Simulation summary

- Zr2Si [I4/mcm]: GGA-PBE volume 19.4 Å³ per atom; vs experimental value: volume 19.39 Å³/atom (diffraction)
- beta-lithium antimonide, uniaxial [111] strain of +0.5%: vdW-DF-cx volume 17.9 Å³ per atom; vs experimental value: unstrained Li3Sb (Fm-3m): volume 17.64 Å³/atom (diffraction)